rhombohedral Al4C3, -3% [1-100] uniaxial strain / HSE06 / calculated minimum direct energy gap 2.816 eV
Ga1 N2 Sc1 (R3m, No. 160), cell parameters taken from ScAlN2 / r2SCAN / mean nearest-neighbor separation 1.973 Å / ⟨d⟩ from the Ga site to its 4 NNs 1.963 Å
Al2NP (P3m1), +1% biaxial strain in the (0001) plane, other dimensions held / vdW-DF2 / strain energy 2.224 meV/atom / average in-plane stress (tensile positive) 2.283 GPa
Al2 In3 P3 Sb2 (R3m, No. 160) / PET-OMat-S+D3(BJ) (machine-learned potential) (remark: without LO-TO splitting) / maximum zone-center phonon frequency (no LO-TO splitting) 422 cm-1
NbNi2Cu (I4/mmm) / LDA / N(E) within ~0.2 eV of EF 0.858 states/eV per atom / ⟨vF⟩ 2.010 10⁵ m/s
O4 Ta1 Y1 (I-4m2, No. 119) / SCAN / harmonic mean of the directional hole effective masses 2.834 m_e
Co1 Si1 Ta4 (I422, No. 97) / LDA / volume 15.2 Å³/atom
V8SiGe3 (P422), on the lattice of Mo8SiGe3 / r2SCAN / mean nearest-neighbor separation 2.476 Å / ⟨d⟩ from the V site to its 5 NNs 2.590 Å
Al2 Rh1 Ru2 Ti1 (Cmmm, No. 65), +2.4% strain along the [010] axis, no transverse cell relaxation / TM / N(E) within ~0.2 eV of EF 0.398 states/eV per atom
Cd2 Cu1 O4 Zn1 (P-42m, No. 111) / PBEsol (remark: doubtful: the cell and its end members may not have kept one structure) / energy of mixing ΔE_mix (reference states: Cd3ZnO4 and Cu3ZnO4, both in space group P-43m) 42.72 meV/atom
AgF (P63/mmc), +1.2% biaxial strain in the (0001) plane / PBEsol / volume 13.8 Å³/atom [experiment: unstrained AgF (Fm-3m): volume 14.89 Å³/atom (diffraction)]
HgZn2Te3 (Imm2) / PET-OMAD-S+D3(BJ) (machine-learned potential) / volume 28.9 Å³/atom